MACE-MPA-0 (machine-learned potential) predicts that Nb2AsP (space group Imm2) (+0.8% biaxial strain in the (001) plane) has a V/N of 16.6 Å^3/atom.
PET-MAD-S 1.6 (machine-learned potential) gives Cu2CdSnO4 (space group C2/m) a V/N of 14.0 Å^3/atom.
r2SCAN predicts that CsCl-type TiPd has a V/N of 15.7 Å^3/atom. Measurements on it find a volume of 16.08 Å³/atom (diffraction).
PBEsol gives 4H-Ge (under biaxial strain of +3% in the (0001) plane) a V/N of 24.1 Å^3/atom. As measured, unstrained Ge (Fd-3m) has a volume of 22.63 Å³/atom (298 K, diffraction).
MACE-MPA-0 (machine-learned potential) gives trigonal MnZnO2 (space group P3m1, trigonal) (remark: not the ground state) a V/N of 13.2 Å^3/atom.
rev-vdW-DF2 gives Si4C3Ge (space group P3m1) a V/N of 13.4 Å^3/atom.
PBE predicts that orthorhombic CsNbWO6 (space group Imma, orthorhombic) (under biaxial strain of +3% in the (100) plane) has a V/N of 16.8 Å^3/atom.
vdW-DF-C09 predicts that monoclinic Mo4HgPb (space group C2/m, monoclinic) (under 3 GPa) has a V/N of 17.1 Å^3/atom.
PBEsol predicts that Pt3PdZn4 (space group Pmm2) has a V/N of 14.1 Å^3/atom.
PBE predicts that SmV6Si6 (space group Cmcm) has a V/N of 14.8 Å^3/atom.
PET-OMat-S (machine-learned potential) gives pyrite-type CdS2 (space group Pa-3, cubic) (uniaxial strain ε = +3% along [111]) a V/N of 22.2 Å^3/atom.
PBE predicts that orthorhombic Nb2CSi (space group Pmmn, orthorhombic) (under 3 GPa) has a V/N of 14.0 Å^3/atom.
GFN1-xTB (tight binding) predicts that orthorhombic ordered Ge0.375Si0.625 (space group Amm2, orthorhombic) (uniaxial strain ε = -0.8% along [010]) has a V/N of 22.7 Å^3/atom.
PET-OMat-S (machine-learned potential) predicts that body-centered tetragonal In has a V/N of 27.5 Å^3/atom. As measured, it has a volume of 26.14 Å³/atom (diffraction).
PBEsol gives trigonal CrVAs2 (space group P-3m1, trigonal) a V/N of 15.4 Å^3/atom.
CHGNet 0.3.0 (machine-learned potential) gives PtCu (space group P3m1) (+1.5% biaxial strain in the (0001) plane) a V/N of 14.2 Å^3/atom.
r2SCAN predicts that YLu3Ni4Sb4 (space group P-43m) (at 12 GPa) has a V/N of 18.5 Å^3/atom.
PBEsol gives PbCdF4 (space group R-3m) a V/N of 15.1 Å^3/atom.
PBE predicts that ZnO (space group F-43m) has a V/N of 12.3 Å^3/atom. Measurements on ZnO (P63mc) find a volume of 11.80 Å³/atom (diffraction).
PBE gives LiNbBr6 (space group R-3) a V/N of 29.3 Å^3/atom.
GFN1-xTB (tight binding) gives monoclinic ordered PbSe0.75Te0.25 (space group C2/m, monoclinic) (under biaxial strain of -0.75% in the (100) plane) a V/N of 26.7 Å^3/atom.
PBEsol gives tetragonal Na2Zn2CSe (space group P4mm, tetragonal) a V/N of 17.2 Å^3/atom.
CHGNet 0.3.0 (machine-learned potential) predicts that CdIn2Se4 (space group P-42m) (-1.2% uniaxial strain along [100]) has a V/N of 31.4 Å^3/atom.
PET-OMAD-S (machine-learned potential) predicts that orthorhombic WRe3B8 (space group Imm2, orthorhombic) (under biaxial strain of +1.2% in the (001) plane) has a V/N of 9.2 Å^3/atom.
r2SCAN predicts that Heusler LiAg2Sn (space group Fm-3m) has a V/N of 18.1 Å^3/atom. Measurements on it find a volume of 17.90 Å³/atom (293 K, diffraction).
PBEsol gives rocksalt SnTe (under biaxial strain of +2% in the (001) plane) a V/N of 32.3 Å^3/atom. In experiments on unstrained SnTe (Fm-3m), the volume is 31.55 Å³/atom (diffraction).
PET-OMat-S (machine-learned potential) gives orthorhombic AuAg3 (space group Pmmn, orthorhombic) (uniaxial strain ε = -1.2% along [010]) a V/N of 17.8 Å^3/atom.
PBEsol gives HfSnGe2O8 (space group P2/m) a V/N of 10.9 Å^3/atom.
revTPSS gives orthorhombic Ta3Ge5 (space group Pmmm, orthorhombic) a V/N of 16.5 Å^3/atom.
PET-OMat-S (machine-learned potential) predicts that TaNbCo4 (space group P-6m2) has a V/N of 12.7 Å^3/atom.
PBE gives YSc2N3 (space group P21/m) a V/N of 12.6 Å^3/atom.
LAK gives LaAs (space group F-43m) a V/N of 40.6 Å^3/atom. When LaAs (Fm-3m) is measured, the volume is 28.72 Å³/atom (diffraction).